Computed values

- ordered Hf0.75Zr0.25C in #221: DFT (LDA) (remark: doubtful: it includes the strain energy of another functional's geometry) formation energy -1.04 eV per atom
- CdPb3F8 in #221: DFT-PBE volume 16.8 Å³ per atom
- cubic diamond (carbon), -0.8% (001) biaxial strain: GFN1-xTB (tight binding) volume 5.5 Å³ per atom; vs lab value: unstrained C (Fd-3m): volume 5.67 Å³/atom (323 K, diffraction)
- cubic boron phosphide: PET-OMAD-S (machine-learned potential) longitudinal speed of sound in a polycrystal 10.60 km/s, transverse speed of sound in a polycrystal 6.676 km/s, elastic Debye temperature 968.3 K; vs lab value: Debye temperature 985 K